| compound | symmetry | case | theory | remark | result | measured |
|---|---|---|---|---|---|---|
| LiPN$_{2}$ | I$\bar{4}$2d, No. 122 | - | HSE06@PBE | - | calculated E$_{gap}$ 5.1 eV | - |
| MgGa2 | P6/mmm | - | BLYP | - | mean atomic volume 21 Å³/atom | MgGa2 (P63/mmc): volume 19.01 Å³/atom (diffraction) |
| rhombohedral lanthanum gallate | - | +3.6% uniaxial strain parallel to [1$\bar{1}$00] | r2SCAN+D3(BJ) | - | mean atomic volume 12 Å³/atom | unstrained LaGaO3 (R-3c): volume 11.91 Å³/atom (diffraction) |
| VGe | P213 | - | LAK | doubtful: it includes the strain energy of another functional's geometry | formation enthalpy -0.2 eV per atom | - |